Simulation summary

| Compound | Symmetry | Case | measured | Method | Remark | Result |
|---|---|---|---|---|---|---|
| AlZr4Se8 | F-43m, cubic | - | - | r²SCAN+rVV10 | - | enthalpy of formation -1.45 eV per atom |
| MnHg2In4Sn2 | C2/m, monoclinic | - | - | r2SCAN | - | largest local moment 3.88 μ_B; J_s 0.00 T; abs((N_↑ − N_↓)/(N_↑ + N_↓)) at E_F 0.00 %; lowest energy among non-FM spin configurations, referenced to FM -24 meV per magnetic atom |
| CsInTe2 | I4/mcm, tetragonal | - | band gap = 2.16 eV | HSE06 | - | theoretical band gap 1.93 eV |
| ZnGeTeO6 | P42nm, tetragonal | - | - | r2SCAN | - | enthalpy of formation -1.45 eV per atom |
| MgCd2S3 | Cmc21, orthorhombic | - | - | HSE06, with r²SCAN's spin-orbit correction | - | theoretical bandgap of the photodiode absorber 2.92 eV |
| SrLaOs2Ir2Si4 | C222, orthorhombic | - | - | Meep, on r²SCAN | - | contrast for dense lines and spaces on the mask 96.7 %; reticle-induced offset in best focus between two pitches 5.4 nm |
| lithium gallium telluride | P-3m1, trigonal | - | - | r²SCAN+rVV10 | - | net magnetization 0.00 μ_B/atom |
| BaBe2S3 | Cmcm, orthorhombic | - | - | r2SCAN | - | density 3.46 g/cm^3; formation energy with respect to competing phases 14 meV per atom; cohesive energy 4.69 eV per atom |
| TiNb2 (110) surface | P21/m, monoclinic | - | - | r²SCAN+rVV10 | - | γ_surf 2.59 J m⁻² |
| Ca3NdO4 | R-3m, rhombohedral | - | - | r2SCAN | - | average volume per atom 14.3 Å³/atom |
| sulvanite-type copper tantalum selenide | - | - | band gap = 2.35 eV | HSE06 | - | theoretical band gap 2.47 eV |
| zinc-blende boron phosphide | - | carriers: holes, per-atom: 0.1 | - | PBEsol | - | superconducting T_c at 0.1 holes/atom 1.5 K; superconducting critical temperature T_c at a hole doping of 0.1 per atom (anisotropic theory) 1.4 K; EPC constant λ for p-type doping of 0.1 holes/atom 0.37; logarithmic average phonon frequency ω_log at 0.1 holes per atom 57.7 meV |
| MgAl2SiP4 | I-42m, tetragonal | temperature: 800 | - | r²SCAN+rVV10 | - | κ_L along c at 800 K (r2SCAN-BTE) 13.12 W/m-K |
| Ga4Si2As2TeSe3 | P3m1, trigonal | carriers: holes | - | full matrix elements in PBEsol, on HSE06's bands | - | μ_p (full-matrix-element calculation) 190 cm²/Vs |
| YTaRu4Sn2 | I41/amd, tetragonal | temperature: 300 | - | Boltzmann equation in r²SCAN | - | r2SCAN BTE mode-averaged phonon linewidth normalized by frequency at 300 K 0.35 % |
| Ta3Tc | P4/mmm, tetragonal | spin-orbit: if heavy | - | Ziman's formula (on r²SCAN's electron-phonon coupling, with PBEsol's spin-orbit correction) | - | temperature coefficient of the phonon-limited resistivity at 300 K (r2SCAN, with any spin-orbit correction) 0.360 % per K |
| TaPt2 (101) surface | Immm, orthorhombic | - | - | r2SCAN | - | work function φ 4.96 eV |
| MgZnSe2 | P-4m2 | - | - | r²SCAN+rVV10 | - | bulk elastic modulus 58 GPa |
| Na5Mn2AlF12 (101) surface | P-1, triclinic | - | - | r2SCAN | - | γ_surf 0.52 J m⁻² |
| PtGaIrSiS2 | P21, monoclinic | gap: HSE06, wavelength: 230, thickness: 500 | - | r²SCAN with independent particles and HSE06's gap, where absorption reaches 1 per μm | by direct transitions alone, 0.08 eV above the indirect gap | photon energy at which the absorption coefficient reaches 1 μm⁻¹ 1.71 eV |
| NaAl(CN2)2 | Pnnm, orthorhombic | - | - | B3LYP | without LO-TO splitting | highest Γ-point phonon frequency 2305 cm-1 |
| K2Cu3S2Br | R-3m | - | - | the Bethe-Salpeter equation (on r²SCAN's bands) | - | Bethe-Salpeter binding energy E_b of the first singlet exciton 0.421 eV; energy offset ΔE of the lowest optically bright exciton from the lowest singlet state 0.000 meV; offset above S_1 of the lowest singlet exciton that is not optically dark 0.000 meV; total oscillator strength f_tot of the first bright exciton 2.08 per nm³; oscillator strength of the first bright exciton along its strongest polarization direction 3.1 per nm³; E(S_1) − E(T_1) 34.1 meV |
| YB2C2 (112) surface | P4/mbm, tetragonal | - | - | r2SCAN | - | γ_surf 1.88 J m⁻² |
| NiTaVO6 (100) surface | C2/m, monoclinic | - | - | r2SCAN | - | γ_surf 0.83 J m⁻² |
| Ba3HfNb4O15 | P4bm, tetragonal | - | - | r²SCAN, of the electrons alone, at long wavelengths | - | optical birefringence 0.056; refractive index n 2.221 |
| Mg2TiB6 | P6/mmm, hexagonal | spin-orbit: if heavy | - | isotropic Eliashberg theory in r²SCAN | - | superconducting critical temperature T_c (isotropic Migdal–Eliashberg, r2SCAN, with any spin–orbit coupling correction) 4.9 K |
| SnSb2F12 | Pa-3 | - | - | HSE06+D3 | - | theoretical band gap 5.81 eV |
| NaSrAlTiO5 (110) surface | C2, monoclinic | - | - | r2SCAN | - | γ_surf 1.20 J m⁻² |
| NaPd3TlPb4 | P6/mmm, hexagonal | - | - | r2SCAN | - | average volume per atom 25.3 Å³/atom |
| NaCa2Lu2AsSe2S2 | C2/m, monoclinic | - | - | r²SCAN+rVV10 | - | theoretical band gap 0.83 eV |
| LaTa2O5N | P4/mmm, tetragonal | wavelength: 193 | - | HSE06 | - | real part of the complex refractive index at 193 nm from HSE06 bands 2.60; birefringence at 193 nm from the HSE06 band structure 0.137 |
| KAl2SnBi3 | R3m, rhombohedral | - | - | HSE06 | - | theoretical minimum direct band gap 0.16 eV |